DFT results

When Ni5Ir (P4/mmm) is calculated with DFT (PBEsol), the formation enthalpy is 0.0 eV per atom.
When potassium titanium tungsten nitride (K$_2$TiWN$_4$) (I$\bar{4}$, No. 82) is calculated with r2SCAN+SOC, the electron effective mass m* is 0.75 m_e.
We ran GFN1-xTB (tight binding) on Pb4SnSe2Te3 (R3m) and found that its G$_{Hill}$ is 50.71 GPa, its Young's modulus (Voigt–Reuss–Hill average) is 129.8 GPa, its elastic constant C$_{11}$ is 167.4 GPa, its elastic constant C$_{12}$ is 40.41 GPa, its elastic constant C$_{13}$ is 86.97 GPa and its elastic constant C$_{33}$ is 123.1 GPa.
When indium sulfide (InS) (Pnnm, No. 58) (uniaxial ε_[100] = +3%, ε$_⊥$ = 0) is calculated with DFT (PBEsol) (remark: doubtful: it relaxed to a cell whose proportions differ from the given one's by over 8%), the directionally averaged hole effective mass (harmonic mean) is 0.374 m_e, the strain-induced change in total energy is 1.204 meV per atom and the uniaxial stress (tension positive) is 0.697 GPa.
When magnesium copper tin sulfide (MgCu$_2$SnS$_4$) (P$\bar{4}$2m, No. 111) is calculated with SOGGA, the formation enthalpy is -0.6 eV per atom.
We ran r2SCAN meta-GGA on ZrGe$_5$P$_8$ (I$\bar{4}$, No. 82) and found that its density is 4.219 g/cm^3, its mean distance to the closest neighbouring atom is 2.356 Å, its unit cell dimension a is 8.866 Å, its cell length c is 7.032 Å and its average of the 3 shortest interatomic distances from the P site is 2.421 Å.
When gallium aluminum antimonide (GaAl$_2$Sb$_3$) (P3m1, No. 156) is calculated with DFT (PBEsol), the formation enthalpy is -0.1 eV per atom.
When titanium vanadium tin sulfide (TiVSn$_2$S$_8$) (P$\bar{3}$m1, No. 164) is calculated with PBEsol+DMFT, the largest screened d-shell local moment in the paramagnetic phase is 1.011 μ_B, the largest instantaneous d-shell moment m$_{inst}$ is 1.934 μ_B and the ratio of the quasiparticle effective mass to the band mass is 1.927.
When Ta2Co2GeSi (Pmc21) is calculated with HSE06 hybrid DFT, the calculated VBM–CBM gap is 0.0 eV.
We ran DFT (PBEsol) on Ga$_3$Al$_2$N$_2$P$_3$ (Cm, No. 8) and found that its formation enthalpy is -0.5 eV per atom.
When Mg$_6$Rh$_2$Pt intermetallic (P$\bar{3}$m1, No. 164) ((0001) plane strained biaxially by +2%) is calculated with DFT (PBEsol), the mean atomic volume is 17 Å³/atom.
When Ac$_2$Sc$_4$O$_8$IBr (I4/mmm, No. 139) is calculated with DFT (PBEsol), the mean atomic volume is 17 Å³/atom.
We ran r2SCAN+rVV10 on PtIrGeSi (Pm, No. 6) ((010) plane strained biaxially by +0.75%) and found that its density of electronic states g(E) within roughly 0.2 eV on either side of the Fermi level is 0.152 states/eV per atom.
We ran rev-vdW-DF2 on Cu$_2$CoAl$_4$ intermetallic (P4/mmm, No. 123) and found that its formation enthalpy is -0.3 eV per atom.
We ran GFN1-xTB (tight binding) on ramsdellite TiO$_2$ (+3% uniaxial deformation along [010]) and found that its mean atomic volume is 10 Å³/atom. In the lab, unstrained TiO2 (Pnma) shows a volume of 11.43 Å³/atom (diffraction).
We ran r2SCAN meta-GGA on scandium lead tantalum oxide (ScPb$_2$TaO$_6$) (I4/m, No. 87) and found that its electron effective mass m* is 0.31 m_e.
When GaB2P3 (Imm2) is calculated with PET-MAD-S 1.6 (machine-learned potential) (remark: without LO-TO splitting), the highest Γ-point phonon frequency is 728 cm^-1.
When alpha-Fe$_2$O$_3$ is calculated with PBEsol+SOC, the magnetization M is 1.4 μB/atom. Experimentally, Fe2O3 (R-3c) has a saturation moment per atom of 0.002 μB (α (hematite), in a saturating field, along perpendicular to [111], weak ferromagnetic moment of canted antiferromagnet).
We ran PET-OMAD-S (machine-learned potential) on TaRu$_5$Al$_4$ intermetallic (P4/mmm, No. 123) and found that its mean atomic volume is 14 Å³/atom.
We ran PET-MAD-S 1.6 (machine-learned potential) on InNbCN (P$\bar{6}$m2, No. 187) and found that its lowest optical-branch frequency at the BZ center (negative for an imaginary mode) is 84.14 cm^-1.
We ran rSCAN on rock-salt HgSe (Fm$\bar{3}$m, No. 225) (under 1.5 GPa) and found that its density of electronic states g(E) within roughly 0.2 eV on either side of the Fermi level is 0.472 states/eV per atom and its Fermi velocity averaged over the Fermi surface is 6.082 10⁵ m/s.
When zirconium vanadium germanide (Zr$_2$V$_2$Ge$_3$) (C2/m, No. 12) is calculated with PET-OMAD-S (machine-learned potential), the lowest optical-branch frequency at the BZ center (negative for an imaginary mode) is 90.66 cm^-1.
When potassium nickel chloride (K$_2$NiCl$_5$) (I4mm, No. 107) (in the Rb$_2$NiCl$_5$ lattice) is calculated with mTASK, the calculated VBM–CBM gap is 0.9 eV.
We ran HSE06 hybrid DFT on TaNi$_3$ intermetallic (P6$_3$/mmc, No. 194) and found that its mean atomic volume is 12 Å³/atom. Experimentally, TaNi3 (Pmmn) has a volume of 12.22 Å³/atom (diffraction).